Calculated properties

Task: estimate the GFN1-xTB (tight binding) result for 6H-silicon carbide in P6₃mc, #186.
Answer: calculated minimum direct energy gap 2.993 eV
Experimentally, SiC (3C, F-43m) has a smallest direct gap of 6.0 eV (298 K).

Q: What does DFT-r2SCAN give for Rb2SeCl3I3 in R3m?
A: The calculated minimum direct energy gap is 1.732 eV.

Q: What does HSE06@PBE give for Sn7ZnS8 in Cm?
A: The calculated minimum direct energy gap is 1.248 eV.

Q: What does HSE06@PBE give for zirconium germanate in R3̄m, #166 (shear strain of +2.4% between the [11̄00] and [0001] directions)?
A: The calculated minimum direct energy gap is 6.263 eV.

Task: estimate the r2SCAN+rVV10 result for ordered Ge₀.₉Si₀.₁ in I4̄m2, #119 (shear strain of +0.75% between the [100] and [001] directions).
Answer: calculated minimum direct energy gap 0.558 eV

Task: estimate the GW (G0W0@LDA) result for Ga2AlPAs2 in P3m1 (-2.4% uniaxial strain along [0001]).
Answer: calculated minimum direct energy gap 1.120 eV

Q: What does GFN1-xTB (tight binding) give for a 2D sheet of W₃Se₅S?
A: The calculated minimum direct energy gap is 2.068 eV.

Task: estimate the vdW-DF2 result for Al₂ScN₃ in P3m1, #156.
Answer: calculated minimum direct energy gap 3.022 eV

Task: estimate the DFT-PBE result for PbSi₂N₄ in Pm, #6.
Answer: calculated minimum direct energy gap 0.797 eV

Task: estimate the r2SCAN+D3(BJ) result for ordered Cd₀.₂₅Hg₀.₇₅Cl₂ in P4̄2m, #111.
Answer: calculated minimum direct energy gap 2.223 eV

Task: estimate the GLLB-SC result for GaAl₅As₆ in Pmm2, #25 (+3% isotropic strain within the (001) plane).
Answer: calculated minimum direct energy gap 1.992 eV

Task: estimate the r2SCAN+rVV10 result for Ag₂Nb₄O₁₁ in C2/m, #12.
Answer: calculated minimum direct energy gap 1.995 eV
When Ag2Nb4O11 (R3c) is measured, the smallest direct gap is 3.3 eV (powder, UV-visible diffuse reflectance).

Task: estimate the WC result for a sheet of W2Se3S (+2% biaxial strain in its plane).
Answer: calculated minimum direct energy gap 1.360 eV

Q: What does HSE06@PBE give for rutile hafnia?
A: The calculated minimum direct energy gap is 5.850 eV.
In experiments on HfO2 (monoclinic, P21/c), the smallest direct gap is 5.61 eV (powder, 300 K, diffuse reflectance).

Q: What does HSEsol give for KMgH3 in Pm-3m (+1.5% biaxial strain in the (001) plane, other dimensions held)?
A: The calculated minimum direct energy gap is 5.655 eV.

Q: What does B3LYP give for ScInSiGeO₇ in P1, #1?
A: The calculated minimum direct energy gap is 5.139 eV.